{"formula": "cotunnite-type calcium fluoride", "case": "(010) face, 8.9 Å film", "xc": "DFT (LDA)", "computed E_g [eV]": 6.99, "observed": "bulk CaF2 (Fm-3m): band gap = 12.6 eV"}
{"formula": "tetragonal Hf3C2N", "sg": "I4/mmm, No. 139", "case": "Vac(Hf)^× (next to 5 C and 1 N), 30-atom cell, from the pure elements", "xc": "DFT-r2SCAN", "remark": "doubtful: it includes the strain energy of another functional's geometry", "defect formation enthalpy ΔH_f [eV]": 7.33}
{"formula": "Mg2Si", "sg": "Fm-3m", "xc": "DFT-PBE", "computed E_g [eV]": 0.21, "observed": "band gap = 0.77 eV (antifluorite, 0 K, indirect)"}
{"formula": "HgZnSeTe", "sg": "P3m1", "case": "(11-20) surface, 4.3 Å film", "xc": "DFT-PBEsol", "mean NN distance [Å]": 2.468, "film thickness measured between the outermost atomic centers [Å]": 2.615, "shortest interatomic distance [Å]": 2.376}
{"formula": "PtCuAl3", "sg": "P3m1", "case": "neutral Pt interstitial, 30-atom cell, from the pure elements", "xc": "DFT-PBE", "defect formation enthalpy ΔH_f [eV]": -1.38}
{"formula": "orthorhombic In3Sn", "sg": "Cmmm, No. 65", "case": "Cd(In) (next to 10 In and 2 Sn), 1 in 24", "xc": "DFT-PBE", "cell parameter a [Å]": 6.947, "unit-cell parameter b [Å]": 8.803, "lattice parameter c [Å]": 3.593, "average bond length at the dopant site (12 nearest neighbors) [Å]": 3.364, "volumetric strain based on volume per atom [%]": -0.396}
{"formula": "hexagonal BaCuP", "sg": "P6_3/mmc, No. 194", "xc": "DFT-PBE", "cell parameter a [Å]": 4.221, "lattice parameter c [Å]": 9.276, "observed": "a = 4.239 Å (X-ray diffraction)"}
{"formula": "hexagonal TiMoS4", "sg": "P-6m2, No. 187", "case": "Se(S) (next to 3 Mo), 1 in 16", "xc": "DFT (LDA)", "remark": "doubtful: it includes the strain energy of another functional's geometry", "energy of substitution [eV]": 0.48}
{"formula": "monoclinic magnesium metagermanate", "sg": "C2/m, No. 12", "case": "(001) face, 18.7 Å film", "xc": "DFT (LDA)", "computed E_g [eV]": 2.37, "observed": "bulk MgGeO3 (Pbca): optical gap = 5.68 eV (polycrystal, 295 K, diffuse reflectance)"}
{"formula": "aluminum arsenide", "xc": "DFT-PBEsol", "ε(0)": 11.6, "observed": "static permittivity = 10.1 (zincblende, 298 K)"}
{"formula": "hexagonal Ni2Al5", "sg": "P6_3/mmc, No. 194", "xc": "DFT (LDA)", "remark": "doubtful: it includes the strain energy of another functional's geometry", "formation energy from the elements [eV atom⁻¹]": -0.44}
{"formula": "ScAg2", "case": "slab model of the (001) surface, about 14 Å thick, with Cu for the outermost Ag", "xc": "DFT-PBEsol", "work function [eV]": 4.69}